Simulation summary

1. calcium sulfate (P2_1/c, No. 14): r2SCAN+rVV10 mean atomic volume 13 Å3/atom [measured: CaSO4 (Cmcm): volume = 12.73 Å³/atom (diffraction)]
2. Ru2ZrGe (Fm-3m): r2SCAN+rVV10 mean atomic volume 15 Å3/atom
3. GdSiBO5 (P2_1/c, No. 14): r2SCAN meta-GGA mean atomic volume 11 Å3/atom
4. LaTiSbO6 (P312, No. 149): r2SCAN meta-GGA mean atomic volume 14 Å3/atom